Zn4PbGeO8 (space group C2/m) by mBJ -> calculated band gap 2.17 eV
HfMoW₂Si₄ (space group #47) by HSE06 -> calculated band gap 0.00 eV
C₅H₁₁NO₂ (space group #14) by rVV10 -> calculated band gap 5.52 eV
C₁₀H₈Cl₂AgI₂N₂ (space group #2), (001) plane strained biaxially by -3.6%, remaining dimensions unchanged by r²SCAN+D3(BJ) -> calculated band gap 0.00 eV
ScGe₂ (space group #63), biaxial ε_∥ = -1.6%, (001) plane by HSE06 -> calculated band gap 0.00 eV; vs measured: unstrained ScGe2 (Cmcm): band gap = 0 eV (a metal, no gap)
TaRu₃ (space group #221) by HSE06 -> calculated band gap 0.00 eV
La₂Ag₂ZnCd (space group #164) by HSE06 -> calculated band gap 0.00 eV
Ti₂Ta₂Nb₂C₃ (space group #12), uniaxially strained by +1.5% along [100] by PBEsol -> calculated band gap 0.00 eV
CuPdNi2Al2 (space group Amm2) by HISS -> calculated band gap 0.00 eV
Sn₃O₄ (space group #14), biaxial ε_∥ = +1.5%, (100) plane by r²SCAN+rVV10 -> calculated band gap 2.12 eV; vs measured: Sn3O4 (P21/c): band gap = 2.61 eV (nanostructure, diffuse reflectance)
PbCN2 (space group P63/mmc), on the lattice of SnCN2 by HSE06 -> calculated band gap 1.13 eV
BeZnSeTe (space group Pmm2), -3% biaxial strain in the (010) plane, other dimensions held by evGW@r²SCAN -> calculated band gap 2.60 eV
NaAu₃ZrTe₄ (space group #111), biaxial ε_∥ = -2.4%, (100) plane by r²SCAN+SOC -> calculated band gap 1.00 eV
MnCoPtAl (space group #216), biaxial ε_∥ = -1%, (110) plane by PBEsol -> calculated band gap 0.00 eV
C₇H₃F₂N (space group #11), under an applied pressure of 4 GPa by rVV10 -> calculated band gap 2.95 eV
brookite TiO₂, [001]–[010] shear strain: +1.12% by LDA -> calculated band gap 2.14 eV; vs measured: unstrained TiO2 (brookite, Pbca): band gap = 3.2 eV (approximate)
SrCdTi₂N₄ (space group #99) by r²SCAN-L -> calculated band gap 0.50 eV
Ni5Ga3 (space group Cmmm) by HSE12s -> calculated band gap 0.00 eV
Zr₂Mo₃WO₁₆ (space group #1), biaxial ε_∥ = -1%, (001) plane by HSE06 -> calculated band gap 4.43 eV
PdCo₃GeSi₃ (space group #146), under an applied pressure of 5 GPa by r²SCAN -> calculated band gap 0.00 eV
Zr₂Ni₄ZnAl (space group #164) by M06-SX -> calculated band gap 0.00 eV
Na₃TaF₈ (space group #15), biaxial ε_∥ = -2%, (100) plane by GW (G0W0@PBE) -> calculated band gap 9.10 eV
ZrVS₃Se (space group #6), uniaxially strained by -0.75% along [010] by HISS (remark: doubtful: the run may have ended in a false, metastable or unconverged electronic or spin state) -> calculated band gap 0.00 eV
GeSc₄Se₇ (space group #164) by M08-HX -> calculated band gap 3.56 eV